- CsNaPdH2 (I4mm): DFT-r2SCAN electron effective mass m* 0.37 m_0
- tetragonal BaMgAg2Al (No. 119): DFT-PBEsol lowest zone-center optical phonon frequency (negative if imaginary) 79.18 cm^-1, ab-plane electron-phonon resistivity at 300 K 15.76 μΩ·cm, phonon-limited electrical resistivity ρ_c at 300 K 36.58 μΩ·cm, total EPC strength λ 0.375, 300 K electron mean free path 7.879 nm
- rhombohedral YCd2BiO6 (No. 146): DFT-HSE06 volume per atom 14 Å^3/atom
- SnSi3 (Pmmn), -4.5% uniaxial strain along [010], other dimensions held: DFT-HSE06 calculated smallest direct gap 0.712 eV
- triclinic CuAlCOCl4 (No. 2): PET-OMat-S+D3(BJ) (machine-learned potential) volume per atom 23 Å^3/atom [experiment: volume = 24.41 Å³/atom (298 K, diffraction)]
- monoclinic SrGeNb2O8 (No. 12): DFT-HSE06 (remark: without LO-TO splitting) maximum zone-center phonon frequency (no LO-TO splitting) 945 cm^-1
- tetragonal Na2InGaSe4 (No. 82): DFT-PBEsol ⟨ε_∞⟩ 5.548, long-wavelength index of refraction (isotropic average) 2.356, refractive index difference n_e − n_o 0.030
- tetragonal ordered Sc0.75In0.25N (No. 139): DFT-PBEsol volume per atom 12 Å^3/atom
- monoclinic In4BAs2PSb2 (No. 8), -2.4% biaxial strain in the (001) plane: DFT-r2SCAN (remark: doubtful: the gap is so narrow that the bands may be crossed or inverted) calculated smallest direct gap 0.057 eV
- monoclinic Pb2SnMgSe4 (No. 6): vdW-DF ΔE_f -0.7 eV atom⁻¹
- tetragonal NbVW2 (No. 123): DFT-PBEsol C13 184.0 GPa, C33 401.1 GPa, C44 59.04 GPa, ħω_p (directional average) 7.853 eV, ab-plane unscreened plasma frequency 7.949 eV, c-axis Drude plasma frequency 7.658 eV
- monoclinic KAgZn3SO3 (No. 8): DFT-r2SCAN (remark: doubtful: the cell and its end members may not have kept one structure) formation energy referenced to the Cm phases of KAgZn3O4 and KAgZn3S4 41.75 meV/atom
- hexagonal LiMgBi (No. 186): PET-OMAD-S+D3(BJ) (machine-learned potential) volume per atom 23 Å^3/atom
- tetragonal Rh6CuNiAl4 (No. 139), -2.25% biaxial strain in the (100) plane, other dimensions held: DFT-PBEsol (remark: without LO-TO splitting) maximum zone-center phonon frequency (no LO-TO splitting) 403 cm^-1
- WMoRhRu (Pmmm): MS2 (remark: doubtful: it includes the strain energy of another functional's geometry) ΔE_f -0.1 eV atom⁻¹
- In3GaN3Sb (Pmm2): optB88-vdW calculated band gap 0.0 eV
- rhombohedral CuInAl3GaSe8 (No. 160): r²SCAN+D3(BJ) calculated smallest direct gap 0.421 eV
- rhombohedral CGa4Cl6O (No. 160): rVV10 calculated smallest direct gap 2.464 eV
- Fr2AgCl5 (P4/mmm): DFT-HSE06 (remark: doubtful: it relaxed to a cell whose proportions differ from the given one's by over 8%) C33 24.11 GPa, C44 2.64 GPa, Poisson's ratio (Voigt–Reuss–Hill average) 0.309, polycrystalline longitudinal sound velocity 1.944 km/s, transverse acoustic velocity v_T in polycrystalline form 1.023 km/s, Debye temperature Θ_D from the average sound velocity 101.8 K
- tetragonal Co5Al4Ge (No. 123): DFT-PBEsol transverse acoustic velocity v_T in polycrystalline form 3.741 km/s, Debye temperature Θ_D from the average sound velocity 552.4 K
- tetragonal Co4NiPtGa6 (No. 139): DFT-HSE06 calculated band gap 0.0 eV
- tetragonal K2PdH2 (No. 139): sX-LDA calculated band gap 1.5 eV
- trigonal CsTlZrF6 (No. 149): DFT-r2SCAN Hill shear modulus 4.62 GPa, VRH-averaged elastic modulus E 12.59 GPa, Poisson's ratio (Voigt–Reuss–Hill average) 0.364, polycrystalline longitudinal sound velocity 2.261 km/s, transverse acoustic velocity v_T in polycrystalline form 1.047 km/s
- zinc aluminate spinel (No. 227), -3% biaxial strain in the (110) plane, other dimensions held: DFT-PBEsol (remark: without LO-TO splitting) maximum zone-center phonon frequency (no LO-TO splitting) 812 cm^-1 [experiment: unstrained ZnAl2O4 (Fd-3m): highest zone-centre phonon = 758 cm⁻¹ (single crystal, Raman)]
- orthorhombic Te3SeO8 (No. 40): rVV10 ΔE_f -1.0 eV atom⁻¹
- BaSrPdAg (Amm2): DFT-PBEsol lowest zone-center optical phonon frequency (negative if imaginary) 64.17 cm^-1, total EPC strength λ 0.192, 300 K electron mean free path 12.34 nm
- rhombohedral rubidium dibromoiodate (No. 166): DFT-HSE06 Debye temperature Θ_D from the average sound velocity 71.85 K
- tetragonal Ti3MoRh2 (No. 123): PET-OMat-S (machine-learned potential) volume per atom 15 Å^3/atom
- CdZn2SSe2 (Cm), +3% uniaxial strain along [100]: DFT-HSE06 calculated smallest direct gap 1.994 eV
- PbVAsO6 (P312): DFT-PBEsol (remark: without LO-TO splitting) maximum zone-center phonon frequency (no LO-TO splitting) 703 cm^-1
- tetragonal ScSb2O4Cl (No. 123): LDA (VWN) electron effective mass m* 0.27 m_0
- monoclinic GeC2O4 (No. 15): rVV10 bulk elastic modulus 17 GPa